Simulation summary

| compound | space group | case | theory | volume [Å³ per atom] | experiment |
|---|---|---|---|---|---|
| Cs2LiInCl6 | No. 166 | -0.8% biaxial strain in the (0001) plane | PET-OMAD-S+D3(BJ) (machine-learned potential) | 25.5 | unstrained Cs2LiInCl6 (R-3m): volume 28.02 Å³/atom (diffraction) |